First-principles data

Measurements on BaSe (Fm-3m) find a volume of 35.94 Å³/atom (diffraction). PET-OMAD-S (machine-learned potential) predicts that NaCl-type barium selenide has a volume of 35.3 Å³ per atom.